| Crystal | Space group | expt. | Method | Result |
|---|---|---|---|---|
| CsInCl3 | P6_3/mmc, no. 194 | - | DFT (PBE) | DOS within ~0.2 eV of E_F 0.818 states/eV per atom |
| Pd | Fm-3m | shear modulus 44 GPa (ultrasonic pulse-echo overlap), Young's modulus 124 GPa (298 K), C11 222.13 GPa (single crystal, 293 K, ultrasonic), C12 176.1 GPa (fcc) | DFT (PBE) | DOS within ~0.2 eV of E_F 2.235 states/eV per atom; average band velocity magnitude at E_F 2.741 10⁵ m/s; isotropic shear modulus μ (Hill approximation) 42.69 GPa; Young's modulus (Voigt–Reuss–Hill average) 118.0 GPa; elastic stiffness constant C11 199.4 GPa; elastic stiffness constant C12 152.0 GPa |